Calculations on Li2CuO2 [Immm] with hybrid DFT (HSE06) yield a computed Eg^dir of 3.95 eV.
With hybrid DFT (HSE06), we obtain for RbCu3O4 [P4/mmm] a computed Eg^dir of 2.92 eV.
With r2SCAN+U, we obtain for cubic UGdK2O6 [#225] a volume per atom of 16 Å^3/atom.
With r2SCAN+rVV10, we obtain for RbFe2Te3 [Cmcm] a mass per unit volume of 5.11 g/cc, an energy relative to competing phases of -22 meV per atom and a cohesive energy (E_coh) of 3.51 eV atom⁻¹.
With DFT-PBEsol, we obtain for cubic rubidium auride [#221] a ΔEf of -0.1 eV atom⁻¹.
With hybrid DFT (HSE06), we obtain for orthorhombic InYSe2Br2 [#25] a computed bandgap of 1.7 eV.
Calculations on trigonal Al2EuC2 [#164] with DFT-PBE yield a site magnetic moment (max.) of 6.58 Bohr magnetons, a volume magnetization μ0M of 1.18 T, a magnitude of the spin polarization at the Fermi level of 83 % and an energy of the lowest non-ferromagnetic order relative to the ferromagnetic state of 9 meV per magnetic atom.
Calculations on Li3N-type sodium nitride with DFT (r2SCAN) yield a volume per atom of 20 Å^3/atom. In experiments on Na3N (Pm-3m), the volume is 26.37 Å³/atom (293 K, diffraction).
With r2SCAN+rVV10, we obtain for triclinic Sb2H3P3O9 [#2] a magnetic moment per atom of 0.0 μB/atom.
Calculations on orthorhombic TcKOF3 [#63] with DFT (r2SCAN) yield a site magnetic moment (max.) of 1.37 Bohr magnetons, a volume magnetization μ0M of 0.00 T and an energy of the lowest non-ferromagnetic order relative to the ferromagnetic state of -368 meV per magnetic atom.
Calculations on monoclinic MgK2B3P5 [#4] with r2SCAN+rVV10 yield a volume per atom of 18 Å^3/atom.
Calculations on GdBiThO2 [I4mm] with DFT (r2SCAN) yield a computed bandgap of 0.6 eV.